MgPb₄Se₅ in #160
functional: rev-vdW-DF2
remark: doubtful: the cell isn't fully relaxed
formation energy: -0.53 eV/atom

CrPt₂Ni in #123
functional: HSE03
computed band gap: 0.00 eV

CsLiCdS₂ in #156
functional: r2SCAN
computed band gap: 2.07 eV

stannite Cu₂ZnGeS₄ in #121
functional: MACE-MPA-0+D3(BJ) (machine-learned potential)
remark: without LO-TO splitting
highest zone-center phonon frequency: 355 cm-1

CoSi₂ in #140
functional: optB88-vdW
density of states within about 0.2 eV of the Fermi level: 0.352 states/eV per atom

MgGaAlSeSTe2 in P1, +1.5% biaxial strain in the (010) plane, other dimensions held
functional: WC
computed band gap: 1.60 eV

B20 RuGe in P213, -1% uniaxial strain along [001]
functional: HSE06
remark: doubtful
computed band gap: 0.52 eV
measured: unstrained RuGe (B20 cubic, P213): band gap = 0.15 eV (ceramic, electrical resistivity)

Mg₂Rh₂Ge in #12
functional: r2SCAN
volume: 16.8 Å³/atom

Mg2LaAg2 in I4/mmm
functional: SCAN+rVV10
density of states within about 0.2 eV of the Fermi level: 0.640 states/eV per atom

SrGa₄O₇ in #15, +1.6% uniaxial strain along [001]
functional: r2SCAN
energy relative to the unstrained cell: 1.635 meV/atom
uniaxial stress, positive in tension: 2.317 GPa

VFeRhPt in #47, +1% uniaxial strain along [001], other dimensions held
functional: PBEsol
remark: doubtful
net magnetic moment: 0.43 μB/atom

Si₂CGe in #25, -2.25% uniaxial strain along [010]
functional: HSE06
computed band gap: 0.00 eV